Benchmark for C6H4ClIO (P21/c)

Volume
- lab: 13.91 Å³/atom (150 K, diffraction)
- lab: 14.23 Å³/atom (296 K, diffraction)
- calculated, r2SCAN+rVV10: 13.47 Å³/atom